Crystal & Space group & System & Theory & Remark & Result & observed \\
\hline
silver oxide AgO2 & #205 & - & GGA-PBE & - & net magnetic moment 0.00 μB per atom & - \\
lithium zinc germanide Li6ZnGe2 & #187 & without spin polarization & r²SCAN & - & density 3.15 g/cm³; cohesive energy 2.43 eV/atom; states at Fermi level 0.12 per eV per atom & - \\
neptunium rhodium gallium silicide NpRh2GaSi & #129 & - & r²SCAN & - & net magnetic moment 0.00 μB per atom & - \\
strontium manganese tungsten oxide Sr2MnWO6 & #87 & - & r2SCAN+U & - & net magnetic moment 0.00 μB per atom & - \\
CsAuBr2 & C2/c & - & r2SCAN+rVV10 & - & theoretical band gap 2.03 eV & - \\
Lu2Mn3Rh & Cmcm & - & r²SCAN & - & net magnetic moment 0.00 μB per atom & - \\
CaAlSiN3 & #9 & - & r²SCAN & - & volume 11.7 Å³ per atom & - \\
lithium lanthanum platinum arsenide Li2LaPt2As2 & #166 & - & r²SCAN & - & theoretical band gap 0.00 eV & - \\
lithium gold oxide Li3AuO3 & #136 & - & DD-r2SCANH with spin-orbit coupling & - & excess of the least direct gap over the band gap by DD-r2SCANH 0.19 eV & - \\
strontium lanthanum manganese oxide Sr2LaMn2O7 & #107 & transition: Curie & PBE linear response & - & Curie-Weiss temperature by linear response 6 K & - \\
rubidium lanthanum titanium oxide RbLaTi2O6 & #38 & - & r²SCAN & - & formation energy -3.30 eV per atom & - \\
Zr-Ta-Os-Ir compound Zr2Ta3Os3Ir2 & #71 & - & GGA-PBE & - & formation energy -0.54 eV per atom & - \\
Cs3PO3S & #198 & - & r²SCAN & - & net magnetic moment 0.00 μB per atom & - \\
potassium lithium cadmium sulfide K8Li8Cd3S11 & #160 & - & r2SCAN+rVV10 & - & volume 22.6 Å³ per atom & - \\
YPdAuGe2 & I-4m2 & - & r²SCAN & - & density 9.45 g/cm³; energy above competing phases 46 meV/atom; cohesive energy 4.55 eV/atom; states at Fermi level 0.32 per eV per atom & - \\
Li-Ga compound Li13Ga5 & #164 & - & GGA-PBE & - & volume 15.9 Å³ per atom & - \\
Hf-Mn-Ir compound HfMnIr2 & #225 & - & GGA-PBE & - & largest atomic moment 3.87 μB; magnetisation 0.89 T; size of the spin polarisation at Fermi level 21 %; lead of parallel spins over the best other order 23 meV per magnetic atom & - \\
CaBi3 & Pmma & - & r²SCAN & - & density 8.67 g/cm³; energy above competing phases 96 meV/atom; cohesive energy 2.61 eV/atom; states at Fermi level 0.47 per eV per atom & - \\
LiMgBN2 & #160 & - & r²SCAN & - & density 2.06 g/cm³; energy above competing phases 16 meV/atom; cohesive energy 4.87 eV/atom & LiMgBN2 (tetragonal): density 1.81 g/cm³ (X-ray density) \\
Mn2AlOsO6 & R3 & - & r2SCAN+U & - & density 6.63 g/cm³; energy above competing phases 15 meV/atom & - \\
thortveitite-type Cd2As2O7 & C2/m & - & GGA-PBE & - & volume 14.4 Å³ per atom & volume 13.55 Å³/atom (293 K, diffraction) \\
trippkeite (CuAs2O4) & - & - & r2SCAN+rVV10 & the magnetic order is undecided & largest atomic moment 0.70 μB; magnetisation 0.12 T & net moment 0.15 μB/atom (at 1.85 K, by SQUID magnetometry, on randomly oriented crystals) \\
cesium sodium manganese arsenide CsNa2Mn3As3 & #129 & - & r²SCAN & - & formation energy -0.67 eV per atom & - \\
CoPdF6 & R-3 & - & r2SCAN+U & - & density 4.80 g/cm³; energy above competing phases -23 meV/atom & - \\
lithium copper oxide Li3Cu2O4 & #12 & - & r²SCAN & - & formation energy -1.43 eV per atom & - \\
W-Os compound WOs & #51 & - & GGA-PBE & - & formation energy 0.09 eV per atom & - \\
Nb2RuB2H & P4/mbm & - & r²SCAN & - & density 8.38 g/cm³; energy above competing phases 55 meV/atom; cohesive energy 6.19 eV/atom; states at Fermi level 0.56 per eV per atom & - \\
silver indium iodide AgInI4 & #146 & - & GGA-PBE & - & density 3.58 g/cm³; energy above competing phases -27 meV/atom; cohesive energy 2.14 eV/atom & - \\
Na2La2Sb2O & I4/mmm & - & r2SCAN+rVV10 & - & volume 25.6 Å³ per atom & - \\
ytterbium iridium boride YbIr3B2 & #191 & - & GGA-PBE & - & density 15.86 g/cm³; energy above competing phases -12 meV/atom; cohesive energy 6.62 eV/atom; states at Fermi level 0.68 per eV per atom & - \\
cesium mercury palladium fluoride Cs2HgPdF6 & #123 & - & r²SCAN & - & volume 18.0 Å³ per atom & - \\
hexagonal KLiSO4 & - & - & GGA-PBE & - & formation energy -1.90 eV per atom & - \\